Relaxed structures from a DFT study of interstitial Mn in HfSiO4 (I41/amd)

They can include metastable forms and reference structures, such as a clean host or a free molecule. Learned potentials proposed many of the starting structures, and made any amorphous part.

A periodic cell (Hf16MnO64Si16, charge +4, atomic moments summing to 2.9 μB), relaxed in r2SCAN:
97
Lattice="6.5812 -6.5812 5.9708 6.5812 6.5812 5.9708 -6.5812 -6.5812 5.9708" pbc="T T T"
Mn 1.643 0.135 1.498
O -1.186 -1.698 2.624
O 1.271 -1.374 2.628
Si -0.008 -1.575 3.739
Hf 3.403 1.679 3.787
O 3.346 -0.441 4.128
O 3.32 -2.876 4.175
O 0.093 -2.829 4.751
O -0.021 -0.365 4.811
Hf 0.031 -4.924 5.199
Si 3.302 -1.63 5.25
O -2.1 -4.862 5.528
O 2.061 1.637 5.54
O 4.473 -4.966 5.642
O 4.511 1.674 5.633
O 2.063 -4.943 5.658
O -4.626 -5.167 6.105
O 2.076 -1.632 6.309
O 4.516 -1.634 6.32
Hf 6.362 4.764 6.613
Si 3.268 -4.931 6.747
Si -3.116 -4.841 6.729
Hf 0.007 -1.644 6.728
Hf 6.578 -1.628 6.738
Si 3.251 1.65 6.667
O -0.045 -6.146 7.114
O -0.013 -3.718 7.108
O 6.416 -3.719 7.091
O 6.593 0.421 7.118
O 6.651 2.843 7.124
O 6.408 -6.197 7.181
O -3.122 -6.197 7.757
O 3.33 -6.146 7.824
O -3.129 -3.72 7.848
O 3.299 -3.718 7.831
O 3.264 0.444 7.758
O 3.253 2.866 7.753
Hf 3.266 -8.208 8.232
Si 0.018 -4.931 8.191
Si 6.402 -4.841 8.21
Hf 3.279 -1.644 8.21
Si 6.618 1.618 8.2
Hf -3.077 -8.398 8.325
O -1.135 -8.263 8.649
O 1.25 -8.195 8.622
O 5.34 -1.66 8.65
O 7.779 -1.688 8.617
O -1.23 -1.634 8.619
O 1.21 -1.631 8.63
O 7.913 -5.166 8.833
O 5.387 1.661 9.241
O -1.187 -4.966 9.297
O 1.223 -4.943 9.281
O 7.807 1.621 9.301
O 5.386 -4.863 9.411
Hf 3.362 1.658 9.559
Si 0.083 -8.234 9.732
Hf 3.255 -4.923 9.74
Si 6.569 -1.662 9.712
Si -0.016 -1.63 9.688
Hf 9.844 1.594 9.735
O 3.246 -9.474 10.12
O 3.313 -7.018 10.123
O 9.814 -2.875 10.118
O 3.308 -0.364 10.127
O 9.842 -0.442 10.113
O 3.192 -2.829 10.187
O 0.053 -9.456 10.791
O 0.025 -7.023 10.797
O -0.033 -2.876 10.763
O 6.622 -2.893 10.789
O -0.06 -0.441 10.81
O 6.555 -0.437 10.786
Hf -0.117 -11.484 11.152
Si 3.299 -8.243 11.197
Hf 0.023 -4.987 11.175
Si 9.785 -1.652 11.178
Si 3.294 -1.575 11.2
Hf 6.505 -4.923 11.35
O 2.061 -4.96 11.608
O 4.481 -4.919 11.668
O 2.089 -8.269 12.292
O 4.527 -8.241 12.26
O 4.472 -1.699 12.315
O 11.003 -1.682 12.26
O 8.618 -1.614 12.288
O 2.015 -1.374 12.311
Si 3.25 -4.964 12.71
Hf 6.601 -1.626 12.677
O 6.603 -6.137 13.151
O 6.615 -3.715 13.157
O 3.275 -6.161 13.791
O 3.217 -3.739 13.786
Hf 3.289 -8.209 14.172
Si 6.617 -4.931 14.242
O 5.356 -4.907 15.276
O 7.806 -4.945 15.37

A periodic cell (Hf16MnO64Si16, charge +2, atomic moments summing to 4.7 μB), relaxed in r2SCAN with forces of up to 0.36 eV/Å left:
97
Lattice="6.5812 -6.5812 5.9708 6.5812 6.5812 5.9708 -6.5812 -6.5812 5.9708" pbc="T T T"
O -1.201 -1.658 2.625
O 1.205 -1.675 2.647
Si -0.001 -1.668 3.733
Hf 3.27 1.632 3.726
O 3.294 -2.872 4.133
O 3.285 -0.434 4.144
O -0.026 -2.886 4.809
O -0.006 -0.449 4.798
Hf 0.019 -4.954 5.239
Si 3.28 -1.657 5.215
O -2.079 -5.03 5.63
O 4.464 -4.965 5.644
O -4.525 -4.866 5.569
O 2.053 -4.94 5.633
O 2.053 1.629 5.656
O 4.491 1.686 5.655
O 2.069 -1.664 6.3
O 4.493 -1.676 6.306
Si -3.317 -4.939 6.696
Si 3.247 -4.943 6.718
Hf 0.011 -1.672 6.719
Hf 6.55 -1.642 6.744
Si 3.272 1.648 6.727
Hf 6.59 4.894 6.721
O 0.017 -6.182 7.132
O 6.563 -6.177 7.134
O -0.019 -3.746 7.127
O 6.56 -3.75 7.09
O 6.605 0.407 7.137
O 6.589 2.844 7.136
O -3.37 -6.161 7.763
O 3.267 -6.161 7.785
O -3.288 -3.72 7.767
O 3.265 -3.74 7.795
O 3.342 0.401 7.787
O 3.237 2.839 7.864
Hf -3.346 -8.237 8.189
Hf 3.38 -8.174 8.156
Si -0.017 -4.959 8.211
Si 6.569 -4.94 8.209
Hf 3.279 -1.699 8.185
Si 6.637 1.622 8.198
O -1.288 -8.144 8.552
O -1.224 -1.671 8.643
O 1.212 -1.659 8.621
O 5.358 -1.669 8.621
O 7.787 -1.676 8.592
O 1.171 -8.213 8.731
O -1.242 -4.959 9.28
O 1.197 -4.965 9.293
O 5.349 -4.944 9.278
O 7.783 -4.935 9.284
O 5.425 1.6 9.283
O 7.82 1.641 9.294
Si -0.187 -8.088 9.691
Hf 3.276 -4.946 9.709
Si -0.002 -1.68 9.699
Si 6.584 -1.673 9.693
Hf 3.482 1.434 9.676
Hf 9.852 1.636 9.688
Mn 1.607 -9.816 9.947
O 3.336 -7.021 10.087
O 3.271 -2.907 10.101
O 9.841 -2.875 10.112
O 3.283 -0.505 10.104
O 9.846 -0.443 10.125
O 3.508 -9.446 10.158
O -0.171 -9.411 10.721
O -0.115 -6.971 10.82
O 0 -2.882 10.786
O 6.584 -2.88 10.786
O -0.007 -0.474 10.799
O 6.59 -0.453 10.772
Si 3.379 -8.171 11.219
Hf 6.568 -4.964 11.179
Hf -0.015 -4.919 11.205
Si 3.278 -1.717 11.191
Si 9.844 -1.665 11.195
Hf -0.129 -11.662 11.261
O 2.064 -4.963 11.604
O 4.502 -4.955 11.609
O 2.052 -8.284 12.158
O 4.496 -1.684 12.248
O 4.527 -8.177 12.331
O 2.06 -1.681 12.261
O 8.653 -1.668 12.313
O 11.08 -1.662 12.267
Hf 6.548 -1.662 12.645
Si 3.282 -4.957 12.684
O 6.554 -6.185 13.077
O 6.568 -3.725 13.154
O 3.264 -6.177 13.763
O 3.292 -3.738 13.761
Hf 3.294 -8.242 14.2
Si 6.527 -4.999 14.159
O 7.789 -5.047 15.231
O 5.356 -5.004 15.281

A periodic cell (Hf16MnO64Si16, charge +1, atomic moments summing to 3.8 μB), relaxed in r2SCAN with forces of up to 0.25 eV/Å left:
97
Lattice="6.5812 -6.5812 5.9708 6.5812 6.5812 5.9708 -6.5812 -6.5812 5.9708" pbc="T T T"
O -1.215 -1.705 2.655
O 1.223 -1.648 2.66
Si 0.002 -1.667 3.733
Hf 3.269 1.652 3.722
O 3.341 -0.413 4.089
O 3.274 -2.871 4.196
O 0.041 -2.876 4.843
O -0.07 -0.427 4.786
Hf -0.078 -5.003 5.182
Si 3.339 -1.584 5.192
O -2.106 -4.966 5.6
O 4.548 -5.018 5.583
O -4.515 -4.931 5.627
O 2.073 1.632 5.626
O 4.505 1.646 5.647
O 2.102 -5.042 5.682
O 2.092 -1.432 6.248
O 4.516 -1.617 6.305
Si 3.412 -5.062 6.706
Si -3.303 -4.941 6.706
Hf 6.589 -1.659 6.709
Hf -0.119 -1.534 6.705
Si 3.285 1.648 6.71
Hf 6.584 4.927 6.709
Mn 1.641 -3.308 6.788
O -0.037 -6.176 7.107
O 6.571 -6.169 7.126
O 6.569 -3.734 7.117
O 6.591 0.42 7.129
O 6.595 2.853 7.121
O -0.26 -3.755 7.168
O 3.429 -3.758 7.743
O -3.299 -6.162 7.769
O 3.355 -6.202 7.826
O -3.286 -3.729 7.789
O 3.309 0.45 7.813
O 3.276 2.859 7.789
Hf 3.293 -8.264 8.215
Hf -3.294 -8.224 8.187
Si -0.085 -5.003 8.223
Si 6.575 -4.948 8.2
Hf 3.358 -1.575 8.235
Si 6.592 1.64 8.201
O -1.223 -8.241 8.615
O 1.214 -8.226 8.614
O 1.222 -1.697 8.575
O 7.807 -1.665 8.616
O -1.23 -1.583 8.629
O 5.385 -1.647 8.621
O 1.213 -4.919 9.207
O -1.245 -5.01 9.334
O 5.361 -4.933 9.286
O 7.791 -4.948 9.279
O 5.363 1.641 9.276
O 7.791 1.641 9.305
Si -0.003 -8.234 9.692
Hf 3.302 -4.96 9.718
Si 0.01 -1.657 9.682
Si 6.6 -1.669 9.694
Hf 3.275 1.648 9.694
Hf 9.885 1.629 9.667
O 3.273 -9.453 10.11
O 3.263 -7.017 10.117
O 3.287 -2.865 10.081
O 9.878 -2.864 10.107
O 3.287 -0.436 10.112
O 9.854 -0.433 10.103
O -0.012 -9.451 10.771
O 0.007 -7.015 10.771
O -0.013 -2.878 10.755
O 6.591 -2.877 10.772
O 6.582 -0.453 10.767
O 0.049 -0.441 10.761
Hf 0.027 -11.53 11.174
Si 3.244 -8.236 11.184
Hf -0.012 -4.944 11.201
Hf 6.578 -4.933 11.179
Si 3.286 -1.665 11.185
Si 9.874 -1.648 11.187
O 2.069 -4.934 11.584
O 4.497 -4.929 11.602
O 2.041 -8.245 12.265
O 4.443 -8.23 12.271
O 2.074 -1.67 12.266
O 4.506 -1.665 12.257
O 8.661 -1.643 12.27
O 11.096 -1.643 12.261
Si 3.277 -4.935 12.678
Hf 6.584 -1.666 12.678
O 6.576 -6.099 13.081
O 6.59 -3.697 13.089
O 3.271 -6.154 13.755
O 3.278 -3.725 13.769
Hf 3.278 -8.234 14.174
Si 6.581 -4.901 14.17
O 5.363 -4.92 15.236
O 7.796 -4.929 15.246

A periodic cell (Hf16MnO64Si16, charge +1, atomic moments summing to 3.8 μB), relaxed in r2SCAN with forces of up to 0.23 eV/Å left:
97
Lattice="6.5812 -6.5812 5.9708 6.5812 6.5812 5.9708 -6.5812 -6.5812 5.9708" pbc="T T T"
O 1.217 -1.673 2.657
O -1.198 -1.648 2.663
Si 0.014 -1.671 3.739
Hf 3.287 1.628 3.708
O 3.285 -2.871 4.15
O 3.253 -0.434 4.152
O -0.003 -2.882 4.813
O -0.003 -0.453 4.81
Hf -0.016 -4.941 5.22
Si 3.279 -1.655 5.229
O 2.057 -4.955 5.642
O -4.526 -4.946 5.621
O -2.098 -4.938 5.645
O 4.535 1.549 5.591
O 4.49 -4.941 5.662
O 2.086 1.604 5.71
O 2.065 -1.656 6.311
O 4.5 -1.652 6.304
Si -3.321 -4.944 6.718
Si 3.27 -4.939 6.724
Hf -0.011 -1.674 6.719
Hf 6.569 -1.663 6.724
Si 3.403 1.522 6.718
Hf 6.575 4.917 6.719
O 6.577 -6.168 7.142
O -0.02 -6.11 7.122
O -0.005 -3.709 7.131
O 6.581 -3.737 7.135
O 6.559 0.405 7.141
O 6.553 2.84 7.132
O -3.323 -6.163 7.795
O 3.289 -6.138 7.824
O -3.32 -3.733 7.806
O 3.261 -3.73 7.804
O 3.329 0.376 7.833
O 3.47 2.816 7.764
Hf -3.316 -8.242 8.218
Si -0.015 -4.913 8.213
Si 6.578 -4.949 8.217
Hf 3.278 -1.688 8.223
Si 6.562 1.626 8.214
Hf 3.362 -8.158 8.254
O 1.21 -8.268 8.599
O -1.241 -8.175 8.638
O -1.235 -1.663 8.628
O 1.2 -1.656 8.627
O 5.351 -1.707 8.637
O 7.788 -1.66 8.643
O -1.233 -4.93 9.278
O 1.202 -4.941 9.289
O 5.349 -4.948 9.29
O 7.778 -4.949 9.321
O 5.351 1.631 9.304
O 7.777 1.629 9.293
Si -0.009 -8.241 9.7
Hf 3.264 -4.941 9.709
Si -0.017 -1.66 9.706
Si 6.568 -1.677 9.716
Hf 3.296 1.61 9.735
Hf 9.834 1.642 9.71
O 3.273 -9.455 10.095
O 3.281 -7.023 10.129
O 3.259 -2.879 10.123
O 3.25 -0.445 10.128
O 9.886 -0.425 10.085
O 9.859 -2.877 10.163
O -0.029 -9.468 10.767
O 0.028 -7.028 10.779
O -0.028 -2.877 10.784
O 6.597 -2.884 10.825
O -0.001 -0.439 10.783
O 6.505 -0.434 10.769
Hf -0.029 -11.533 11.218
Si 3.273 -8.254 11.199
Hf 0.015 -4.955 11.187
Hf 6.488 -5.001 11.163
Si 3.23 -1.662 11.196
Si 9.897 -1.607 11.18
O 4.46 -4.976 11.584
O 2.053 -4.94 11.612
O 8.648 -1.5 12.236
O 2.058 -8.256 12.276
O 4.494 -8.258 12.27
O 2.027 -1.672 12.278
O 4.428 -1.654 12.283
O 11.082 -1.622 12.288
Si 3.265 -4.951 12.692
Hf 6.446 -1.542 12.676
Mn 8.194 -3.329 12.986
O 6.532 -6.189 13.088
O 6.273 -3.779 13.145
O 3.269 -6.171 13.757
O 3.28 -3.737 13.774
Hf 3.274 -8.235 14.172
Si 6.464 -5.026 14.207
O 7.777 -4.908 15.175
O 5.316 -5.033 15.326

A periodic cell (Hf16MnO64Si16, atomic moments summing to 2.9 μB), relaxed in r2SCAN with forces of up to 0.20 eV/Å left:
97
Lattice="6.5812 -6.5812 5.9708 6.5812 6.5812 5.9708 -6.5812 -6.5812 5.9708" pbc="T T T"
O -1.179 -1.68 2.626
O 1.235 -1.648 2.654
Si 0.016 -1.655 3.724
Hf 3.318 1.635 3.742
O 3.305 -0.441 4.146
O 3.307 -2.873 4.156
O 0.016 -2.872 4.792
O 0.011 -0.446 4.811
Hf 0.022 -4.94 5.211
Si 3.304 -1.653 5.23
O 4.531 -4.967 5.634
O -4.486 -4.934 5.644
O -2.054 -4.949 5.631
O 2.094 1.632 5.642
O 4.523 1.627 5.635
O 2.094 -4.923 5.651
O 2.085 -1.655 6.302
O 4.516 -1.648 6.316
Si -3.265 -4.941 6.717
Si 3.323 -4.931 6.72
Hf 6.58 -1.675 6.735
Hf 0.022 -1.643 6.717
Si 3.312 1.624 6.715
Hf 6.591 4.915 6.713
O 6.619 -6.173 7.134
O -0.053 -3.703 7.065
O 6.62 0.41 7.115
O 6.62 2.844 7.131
O 0.045 -6.15 7.165
O 6.623 -3.74 7.151
O -3.264 -6.157 7.794
O 3.316 -6.147 7.799
O -3.267 -3.726 7.799
O 3.379 -3.697 7.773
O 3.308 0.411 7.792
O 3.316 2.835 7.794
Hf 3.338 -8.259 8.2
Hf -3.305 -8.229 8.205
Si 6.643 -4.96 8.216
Si -0.02 -4.868 8.177
Hf 3.301 -1.645 8.212
Si 6.61 1.621 8.201
O -1.256 -8.296 8.594
O -1.203 -1.65 8.637
O 1.227 -1.661 8.624
O 7.816 -1.657 8.621
O 5.391 -1.643 8.625
O 1.162 -8.447 8.651
O 1.224 -4.639 9.211
O 5.457 -4.958 9.31
O 7.857 -4.959 9.29
O -1.202 -4.94 9.283
O 5.392 1.625 9.279
O 7.82 1.624 9.289
Mn 1.607 -6.586 9.534
Si -0.108 -8.381 9.711
Hf 3.4 -4.851 9.718
Si 0.014 -1.658 9.707
Si 6.605 -1.649 9.705
Hf 3.308 1.641 9.692
Hf 9.896 1.639 9.71
O 3.322 -9.46 10.118
O 9.88 -2.867 10.127
O 3.309 -2.794 10.109
O 3.295 -0.395 10.12
O 9.874 -0.433 10.119
O 3.507 -7.026 10.171
O -0.053 -9.527 10.829
O -0.11 -7.106 10.765
O 6.606 -2.863 10.787
O -0.021 -2.85 10.81
O 0.027 -0.441 10.78
O 6.602 -0.44 10.792
Hf 0.021 -11.569 11.21
Si 3.352 -8.267 11.216
Hf 6.613 -4.951 11.199
Hf 0.017 -4.926 11.175
Si 3.299 -1.606 11.198
Si 9.875 -1.646 11.2
O 2.109 -4.931 11.61
O 4.556 -4.888 11.641
O 4.534 -8.276 12.319
O 2.094 -8.227 12.25
O 2.085 -1.635 12.277
O 4.519 -1.625 12.267
O 8.665 -1.642 12.291
O 11.096 -1.641 12.273
Si 3.318 -4.93 12.692
Hf 6.579 -1.679 12.676
O 6.605 -6.167 13.101
O 6.6 -3.741 13.089
O 3.326 -6.16 13.76
O 3.293 -3.722 13.78
Hf 3.314 -8.233 14.195
Si 6.602 -4.952 14.178
O 5.381 -4.953 15.249
O 7.814 -4.95 15.261

A periodic cell (Hf16MnO64Si16, charge +1, atomic moments summing to 3.8 μB), relaxed in r2SCAN with forces of up to 0.16 eV/Å left:
97
Lattice="6.5812 -6.5812 5.9708 6.5812 6.5812 5.9708 -6.5812 -6.5812 5.9708" pbc="T T T"
O -1.17 -1.674 2.629
O 1.24 -1.644 2.65
Si 0.03 -1.651 3.73
Hf 3.294 1.629 3.729
O 3.316 -0.446 4.144
O 3.318 -2.881 4.15
O 0.027 -2.872 4.793
O 0.015 -0.438 4.812
Hf 0.017 -4.933 5.208
Si 3.314 -1.661 5.225
O -2.052 -4.96 5.641
O 4.522 -4.996 5.648
O -4.49 -4.936 5.641
O 2.086 1.625 5.639
O 4.511 1.629 5.644
O 2.083 -4.936 5.657
O 2.098 -1.664 6.304
O 4.533 -1.638 6.305
Si 3.308 -4.956 6.726
Si -3.272 -4.946 6.719
Hf 6.597 -1.671 6.744
Hf 0.031 -1.634 6.714
Si 3.295 1.61 6.716
Hf 6.611 4.939 6.719
O 6.613 -6.164 7.136
O -0.056 -3.699 7.074
O 6.62 -3.73 7.146
O 6.602 0.423 7.106
O 6.601 2.852 7.135
O 0.051 -6.158 7.209
O -3.267 -6.164 7.796
O 3.27 -6.171 7.832
O -3.275 -3.727 7.797
O 3.379 -3.72 7.784
O 3.296 0.405 7.796
O 3.317 2.823 7.791
Hf 3.39 -8.315 8.175
Hf -3.302 -8.24 8.2
Si -0.048 -4.855 8.188
Si 6.641 -4.948 8.211
Hf 3.308 -1.647 8.206
Si 6.602 1.624 8.21
O -1.239 -8.295 8.589
O 1.233 -1.662 8.622
O -1.2 -1.647 8.639
O 5.39 -1.637 8.627
O 7.818 -1.645 8.617
O 1.205 -8.4 8.664
O 1.2 -4.669 9.245
O 7.844 -4.955 9.293
O -1.215 -4.914 9.307
O 5.443 -4.944 9.3
O 5.381 1.623 9.282
O 7.814 1.621 9.291
Mn 1.646 -6.58 9.537
Si -0.096 -8.363 9.704
Hf 3.43 -4.826 9.712
Si 0.02 -1.645 9.704
Si 6.607 -1.643 9.705
Hf 3.302 1.627 9.707
Hf 9.886 1.632 9.7
O 3.345 -9.464 10.106
O 9.88 -2.875 10.124
O 3.317 -2.808 10.111
O 3.297 -0.407 10.115
O 9.875 -0.44 10.116
O 3.503 -7.035 10.162
O -0.048 -7.051 10.727
O -0.059 -9.499 10.827
O 6.61 -2.864 10.782
O -0.009 -2.841 10.811
O 0.03 -0.435 10.785
O 6.607 -0.436 10.801
Hf 0.016 -11.557 11.21
Si 3.373 -8.284 11.218
Hf -0.037 -4.868 11.233
Hf 6.608 -4.946 11.201
Si 9.879 -1.654 11.196
Si 3.307 -1.61 11.197
O 2.085 -4.984 11.568
O 4.535 -4.882 11.626
O 2.092 -8.231 12.222
O 4.548 -8.279 12.316
O 8.678 -1.655 12.3
O 11.107 -1.656 12.269
O 2.09 -1.642 12.271
O 4.524 -1.628 12.266
Si 3.293 -4.95 12.678
Hf 6.581 -1.671 12.663
O 6.598 -6.157 13.101
O 6.605 -3.729 13.094
O 3.309 -6.171 13.751
O 3.26 -3.733 13.755
Hf 3.316 -8.237 14.19
Si 6.594 -4.942 14.182
O 5.374 -4.942 15.255
O 7.809 -4.936 15.263

A periodic cell (Hf16MnO64Si16, charge +2, atomic moments summing to 4.7 μB), relaxed in r2SCAN with forces of up to 0.42 eV/Å left:
97
Lattice="6.5812 -6.5812 5.9708 6.5812 6.5812 5.9708 -6.5812 -6.5812 5.9708" pbc="T T T"
O -1.172 -1.649 2.634
O 1.236 -1.644 2.646
Si 0.035 -1.646 3.734
Hf 3.298 1.629 3.724
O 3.32 -0.447 4.14
O 3.316 -2.884 4.152
O 0.025 -2.868 4.79
O 0.012 -0.431 4.811
Hf 0.016 -4.929 5.199
Si 3.314 -1.66 5.223
O -2.049 -4.959 5.641
O -4.488 -4.932 5.642
O 2.094 1.623 5.639
O 4.516 1.624 5.645
O 4.516 -5.014 5.667
O 2.076 -4.932 5.665
O 2.1 -1.663 6.306
O 4.538 -1.627 6.3
Si 3.295 -4.96 6.736
Si -3.27 -4.943 6.719
Hf 0.029 -1.63 6.711
Si 3.298 1.603 6.713
Hf 6.626 4.945 6.715
Hf 6.598 -1.677 6.759
O 6.615 -6.166 7.142
O -0.05 -3.697 7.074
O 6.604 0.428 7.092
O 6.596 2.856 7.137
O 0.059 -6.17 7.239
O 6.622 -3.729 7.155
O -3.262 -6.161 7.798
O -3.268 -3.724 7.797
O 3.385 -3.725 7.803
O 3.297 0.41 7.8
O 3.322 2.82 7.787
O 3.223 -6.169 7.861
Hf 3.436 -8.354 8.146
Hf -3.31 -8.241 8.202
Si 6.654 -4.947 8.211
Si -0.053 -4.846 8.184
Hf 3.309 -1.626 8.191
Si 6.601 1.62 8.209
O -1.254 -8.332 8.582
O 1.24 -1.669 8.623
O -1.196 -1.649 8.634
O 5.388 -1.635 8.631
O 7.816 -1.64 8.618
O 1.187 -8.395 8.683
O 1.223 -4.718 9.243
O 7.843 -4.955 9.302
O -1.203 -4.893 9.317
O 5.442 -4.94 9.299
O 5.379 1.621 9.279
O 7.812 1.616 9.29
Mn 1.589 -6.618 9.457
Si -0.138 -8.413 9.71
Hf 3.503 -4.744 9.73
Si 0.023 -1.645 9.699
Si 6.609 -1.64 9.709
Hf 3.301 1.628 9.716
Hf 9.885 1.631 9.702
O 3.36 -9.449 10.093
O 3.4 -7.013 10.146
O 9.881 -2.877 10.124
O 3.336 -2.799 10.118
O 3.296 -0.405 10.109
O 9.872 -0.441 10.119
O -0.01 -7.057 10.677
O -0.086 -9.515 10.848
O 6.607 -2.866 10.781
O 0.011 -2.846 10.806
O 0.03 -0.441 10.787
O 6.612 -0.437 10.81
Hf 0.012 -11.571 11.217
Si 3.354 -8.278 11.215
Hf 6.633 -4.947 11.218
Si 9.877 -1.657 11.193
Si 3.314 -1.589 11.204
Hf -0.05 -4.846 11.252
O 2.096 -4.984 11.542
O 4.535 -4.882 11.617
O 2.08 -8.242 12.221
O 4.541 -8.253 12.297
O 8.688 -1.665 12.312
O 11.113 -1.663 12.268
O 2.093 -1.638 12.268
O 4.529 -1.619 12.266
Si 3.289 -4.952 12.676
Hf 6.577 -1.677 12.656
O 6.601 -6.155 13.103
O 6.612 -3.73 13.099
O 3.306 -6.172 13.746
O 3.253 -3.733 13.748
Hf 3.318 -8.237 14.191
Si 6.594 -4.945 14.188
O 5.372 -4.944 15.261
O 7.809 -4.931 15.269

A periodic cell (Hf16MnO64Si16, charge +2, atomic moments summing to 4.7 μB), relaxed in r2SCAN with forces of up to 0.36 eV/Å left:
97
Lattice="6.5812 -6.5812 5.9708 6.5812 6.5812 5.9708 -6.5812 -6.5812 5.9708" pbc="T T T"
O -1.207 -1.659 2.679
O 1.243 -1.611 2.655
Si 0.035 -1.66 3.723
Hf 3.347 1.645 3.706
O 3.322 -0.416 4.144
O 3.322 -2.852 4.171
O 0.082 -2.856 4.825
O 0.009 -0.414 4.812
Hf 0.019 -4.945 5.205
Si 3.34 -1.629 5.223
O 2.099 -4.953 5.645
O -4.488 -4.929 5.631
O -2.054 -4.912 5.627
O 4.528 -4.949 5.636
O 2.141 1.64 5.618
O 4.549 1.645 5.619
O 2.128 -1.627 6.315
O 4.538 -1.629 6.311
Si -3.27 -4.933 6.706
Si 3.318 -4.948 6.721
Hf 6.578 -1.641 6.714
Si 3.354 1.644 6.707
Hf 6.611 4.943 6.707
Hf 0.169 -1.788 6.777
O 0.009 -6.166 7.123
O 6.597 -6.151 7.136
O 0.054 -3.764 7.136
O 6.57 -3.711 7.138
O 6.612 0.44 7.12
O 6.613 2.877 7.134
O -3.258 -6.146 7.789
O 3.325 -6.143 7.836
O -3.269 -3.728 7.807
O 3.311 -3.714 7.79
O 3.328 0.43 7.784
O 3.326 2.865 7.759
Hf -3.266 -8.191 8.221
Hf 3.317 -8.243 8.163
Si 0.026 -4.978 8.214
Si 6.589 -4.931 8.206
Hf 3.344 -1.628 8.216
Si 6.61 1.654 8.205
O -1.185 -8.233 8.616
O 1.256 -8.188 8.625
O -1.179 -1.658 8.579
O 1.249 -1.659 8.628
O 5.392 -1.623 8.624
O 7.827 -1.598 8.621
O 1.242 -4.959 9.281
O -1.187 -4.942 9.283
O 5.4 -4.935 9.336
O 7.832 -4.892 9.273
O 7.835 1.62 9.28
O 5.392 1.663 9.283
Si 0.029 -8.225 9.699
Hf 3.274 -4.855 9.66
Si 0.01 -1.642 9.7
Si 6.612 -1.578 9.686
Hf 3.309 1.612 9.677
Hf 9.897 1.674 9.737
O 3.217 -9.49 10.032
O 9.894 -2.853 10.111
O 3.304 -2.832 10.086
O 3.327 -0.424 10.112
O 9.911 -0.423 10.07
O 3.362 -7.02 10.259
O 0.03 -9.448 10.769
O 0.029 -7.011 10.782
O 0.008 -2.86 10.771
O 6.644 -2.792 10.767
O 0.007 -0.424 10.77
O 6.59 -0.396 10.784
Hf 6.773 -4.747 11.137
Hf 0.024 -11.515 11.19
Si 3.186 -8.39 11.175
Hf 0.01 -4.932 11.197
Si 3.316 -1.634 11.196
Si 9.902 -1.621 11.179
O 2.075 -4.861 11.578
O 4.498 -4.662 11.644
Mn 4.848 -6.581 11.772
O 4.485 -8.457 12.231
O 2.053 -8.311 12.297
O 4.533 -1.661 12.273
O 2.099 -1.638 12.268
O 8.684 -1.614 12.26
O 11.111 -1.624 12.268
Si 3.217 -4.792 12.706
Hf 6.604 -1.618 12.697
O 6.528 -6.158 13.06
O 6.679 -3.714 13.083
O 3.387 -6.154 13.607
O 3.221 -3.676 13.841
Hf 3.287 -8.266 14.205
Si 6.597 -4.932 14.166
O 7.815 -4.986 15.233
O 5.371 -4.905 15.23

A periodic cell (Hf16MnO64Si16, charge +2, atomic moments summing to 4.7 μB), relaxed in r2SCAN with forces of up to 0.33 eV/Å left:
97
Lattice="6.5812 -6.5812 5.9708 6.5812 6.5812 5.9708 -6.5812 -6.5812 5.9708" pbc="T T T"
O -1.188 -1.663 2.662
O 1.238 -1.659 2.657
Si 0.031 -1.682 3.729
Hf 3.334 1.619 3.7
O 3.306 -0.433 4.143
O 3.312 -2.858 4.151
O 0.037 -2.874 4.817
O 0.005 -0.466 4.804
Hf 0.022 -4.907 5.208
Si 3.319 -1.647 5.234
O 2.093 -4.953 5.639
O -4.485 -4.921 5.638
O 4.528 -4.934 5.649
O 4.582 1.55 5.602
O -2.055 -4.914 5.65
O 2.145 1.466 5.695
O 2.104 -1.629 6.315
O 4.539 -1.644 6.309
Si -3.276 -4.92 6.728
Si 3.309 -4.928 6.716
Hf 0.029 -1.655 6.731
Hf 6.609 -1.653 6.722
Si 3.463 1.469 6.73
Hf 6.614 4.93 6.716
O 6.614 -6.159 7.141
O -0.008 -6.081 7.138
O 0.039 -3.687 7.127
O 6.621 -3.723 7.137
O 6.594 0.415 7.142
O 6.595 2.853 7.128
O 3.323 2.828 7.685
O -3.272 -6.149 7.797
O 3.32 -6.126 7.826
O -3.28 -3.718 7.831
O 3.301 -3.722 7.802
O 3.418 0.368 7.869
Hf -3.303 -8.228 8.236
Si 0.018 -4.869 8.223
Si 6.618 -4.939 8.21
Hf 3.321 -1.689 8.236
Si 6.599 1.64 8.211
Hf 3.377 -8.13 8.268
O 1.234 -8.257 8.562
O -1.204 -8.168 8.634
O -1.203 -1.665 8.63
O 1.237 -1.632 8.628
O 5.397 -1.715 8.658
O 7.837 -1.628 8.653
O -1.197 -4.898 9.285
O 1.238 -4.919 9.285
O 5.38 -4.946 9.284
O 7.807 -4.949 9.33
O 7.813 1.634 9.294
O 5.374 1.675 9.287
Si 0.042 -8.233 9.695
Hf 3.288 -4.92 9.702
Si 6.618 -1.659 9.725
Si 0.019 -1.643 9.707
Hf 9.887 1.671 9.695
Hf 3.312 1.624 9.75
O 3.306 -9.435 10.077
O 3.317 -7.006 10.126
O 3.295 -2.866 10.13
O 3.294 -0.429 10.146
O 9.968 -0.398 10.054
O 9.844 -2.873 10.242
O 0.025 -9.452 10.766
O 0.073 -7.014 10.768
O 0.014 -2.86 10.788
O 6.694 -2.872 10.846
O 0.017 -0.424 10.783
O 6.527 -0.425 10.793
Hf 6.474 -5.062 11.129
Hf 0.017 -11.518 11.211
Si 3.312 -8.244 11.195
Hf 0.058 -4.942 11.192
Si 3.262 -1.648 11.2
Si 9.97 -1.538 11.172
O 2.095 -4.927 11.604
O 4.504 -4.926 11.593
O 8.695 -1.403 12.234
O 2.1 -8.246 12.276
O 4.533 -8.245 12.266
O 2.071 -1.653 12.291
O 4.474 -1.646 12.288
O 11.118 -1.588 12.305
Mn 8.331 -3.312 12.373
Si 3.296 -4.927 12.691
Hf 6.415 -1.449 12.722
O 6.551 -6.15 13.08
O 6.536 -3.714 13.127
O 3.308 -6.15 13.745
O 3.316 -3.712 13.769
Hf 3.314 -8.209 14.152
Si 6.567 -4.975 14.2
O 7.833 -4.947 15.213
O 5.376 -4.945 15.281
